First-principles data

ideal beta-cristobalite GeO2 (space group Fd-3m) was studied in PBE, where its average volume per atom equals 21.1 Å^3/atom. Experiment gives GeO2 (P42/mnm) a volume of 9.26 Å³/atom (diffraction).
W3Ge2Si4 (space group Cm) (at 4 GPa) was studied in PBEsol, where its average volume per atom equals 13.6 Å^3/atom.